First-principles data

According to PET-MAD-S 1.6+D3(BJ) (machine-learned potential), orthorhombic titanium trisulphide [Cmcm, #63] (-1.5% biaxial strain in the (010) plane) has a volume of 18.2 Å³/atom. Measurements on unstrained TiS3 (P21/m) find a volume of 18.12 Å³/atom (293 K, diffraction).
At the r²SCAN-L level, monoclinic Cd3Al3SbAs2Se3 [Cm, #8] shows a volume of 26.7 Å³/atom.